Simulation summary

| Formula | Symmetry | System | measured | Method | Atomic volume [Å3/atom] |
|---|---|---|---|---|---|
| beta-GaS | P63/mmc | started as P63/mmc | volume = 21.57 Å³/atom (diffraction) | LDA | 20.8 |
| Sn2CoAu | P3m1, No. 156 | under biaxial strain of +1.5% in the (0001) plane | - | PBEsol | 19.4 |
| TlPbClI2 | P4/mmm | at 4.5 GPa | - | RPBE | 40.1 |
| sulfur | Pm-3m, No. 221 | +1% [111] uniaxial strain | unstrained S (Fddd): volume = 26.15 Å³/atom (293 K, diffraction) | PET-OMat-S (machine-learned potential) | 17.3 |